First-principles data

We ran PBE+D3(BJ) on a sheet of 6R-TaS2 (R3m) (4 layers) (remark: doubtful) and found that its workfunction is 5.88 eV. Experiment gives TaS2 (P63/mmc) a work function of 5.6 eV.
We ran PBE on a sheet of CdHfCl6 (R3) (3 layers) (remark: doubtful: the reference from which the result counts may be unsound) and found that its IP is 8.04 eV.
We ran r2SCAN+rVV10 on a sheet of 2H-WS2 (P63/mmc) (3 layers) and found that its IP is 5.42 eV. In experiments on WS2 (R3m), the ionisation energy is 5.74 eV (film, 1 layer).
We ran PET-MAD-S 1.6 (machine-learned potential) on a neutral Al-site vacancy (site 1 of 5) in Ti3TaAl8 (Cm) (24 atoms per supercell, pure elements as reference) and found that its E_form is 1.71 eV.
When a sheet of PdNb2S6 (C2/m) (2-layer) is calculated with r2SCAN, the workfunction is 5.67 eV.
When the RhCo(11-20) surface (P-6m2) (3.9-Å-thick slab) is calculated with vdW-DF-cx, the magnetic moment per atom is 1.29 μ_B/atom.
When the hexagonal MoP(11-20) surface (6.5-Å-thick slab) is calculated with optB88-vdW, the near-Fermi-level density of states (DOS, window half-width ≈ 0.2 eV) is 0.785 states/eV per atom.
When ordered AgGaSe1.5S0.5 (C2) is calculated with PBEsol, the mean atomic volume is 23.3 Å³ per atom.
We ran HSE06@PBE on a neutral interstitial H atom in ordered BaI0.25Cl1.75 (Pm) (calculated in a cell of 24 atoms) and found that its theoretical HOMO-LUMO gap is 2.804 eV and its total spin moment ms of the cell is 1 μB.
We ran PBE+D3(BJ) on a Sb substitutional on W (next to 6 Se) in WSSe (P-6m2) (1 in every 12 substituted) (remark: doubtful) and found that its total spin moment ms of the cell is 0.193 μB and its maximum atom-resolved spin moment is 0.047 μB.
When AuCu3Sn4 (C2/m) is calculated with PBE, the bulk modulus B is 77 GPa.
We ran PBEsol+U+D3 on the AgCu3O2(110) surface (Cmce) (4.4-Å-thick slab) (remark: doubtful: it includes the strain energy of another functional's geometry) and found that its surface energy γ is 1.37 J/m².